Simulation summary

Crystal  Space group  Case  Functional  Result  measured
+0.5% strained Os(0001) at 10000 Pa and 230 °C  -  -  RPBE  lowest second-layer exchange energy 0.00 eV; activation energy for O + H 1.68 eV; activation barrier for OH + H 0.82 eV  -
Ruddlesden-Popper dibarium stannate  -  -  r2SCAN  total magnetic moment per atom 0.00 Bohr magnetons per atom  -
AgCuS (copper silver sulfide)  Cmcm, #63  neutral silver vacancy (V<sub>Ag</sub>)  r2SCAN  vacancy-induced change in total magnetic moment 0.00 Bohr magnetons  -
WO<sub>2</sub>Cl<sub>2</sub> (tungstyl chloride)  Pmc2<sub>1</sub>, #26  -  HSE06  calculated direct band gap 3.32 eV  WO2Cl2 (Cc): band gap 2.8 eV (UV-vis diffuse reflectance)
10^19.95 cm⁻³ Zn-doped AlSb from growth at 550 °C and anion share 0.8  -  -  VASP (PBEsol)  log10 of the free hole concentration p in cm⁻³ 19.95; acceptor binding energy 0.0303 eV; chemical-potential supersaturation -0.136 eV  -
LaBi<sub>2</sub>O<sub>4</sub>I  P4/mmm, #123  -  r2SCAN+D4  formation energy per atom -2.10 eV per atom  -
ThSe<sub>2</sub> (thorium(IV) selenide)  Fm-3m, #225  (111) face  r2SCAN+rVV10  ionization potential (IP) 6.28 eV  -
Ir<sub>3</sub>Si(101) slab  I4/mcm, #140  -  learned potential, on a structure that it relaxed and DFT didn't  adsorption energy of atomic nitrogen with the structure optimized and evaluated by a machine-learning potential 0.12 eV; adsorption energy of atomic oxygen with the structure optimized and evaluated by a machine-learning potential 0.52 eV; E<sub>ads</sub>(N) − E<sub>ads</sub>(O) (MLIP relaxation and energies) -0.39 eV  -
CsRh<sub>3</sub>Pb<sub>5</sub>(0001) slab  P6/mmm, #191  -  PBE  γ<sub>surf</sub> 0.15 J/m2  -
La(OH)2Cl  P21/m  -  r2SCAN  formation energy per atom -2.32 eV per atom  -
BaYPb(001) slab  P4/nmm, #129  -  PBE  work function Φ 1.82 eV  -
NbO<sub>2</sub>F (niobium dioxide fluoride)  Amm2, #38  -  r2SCAN+rVV10  total magnetic moment per atom 0.00 Bohr magnetons per atom  -